First-principles data

Within r2SCAN, monoclinic ZrCuZn₁₁ (space group C2/m, #12) is found to have a bare intraband plasma frequency ħω_p of 5.15 eV, a lowest principal unscreened plasma frequency of 4.34 eV, a lowest plasmon energy ħω_pl of 13.20 eV, a plasmonic FOM (−Re ε/Im ε) at 633 nm of 0.00, a solar-weighted absorptance of an optically thick sample of 37 % and a daylight transmittance of a 10 nm film of 20 %.

Within r2SCAN, hexagonal Lu₂Zn₁₇ (space group P6₃/mmc, #194) is found to have a volume per atom of 15.2 Å^3/atom. As measured, Lu2Zn17 (R-3m) has a volume of 15.85 Å³/atom (diffraction).

monoclinic Ca₄VF₁₀ (space group C2/m, #12) was studied in r2SCAN+U shifted to the HSE06 gap, where its long-wavelength index of refraction equals 1.49, its electronic part of the relative permittivity (εel) equals 2.23, its index of refraction at 589 nm equals 1.50, its long-wavelength refractive-index anisotropy equals 0.010, its birefringence at 589 nm equals 0.010 and its Vd equals 84.

Within r2SCAN+U, cubic SrVO3 (space group Pm-3m) is found to have a bulk modulus divided by modulus of rigidity of 1.90, a speed of sound (longitudinal) of 7.77 km/s, a sound velocity vT (shear mode) of 4.32 km/s, a Debye sound velocity vD of 4.81 km/s, a Debye temperature TD of 637 K and a minimum lattice thermal conductivity of 1.8 W/mK.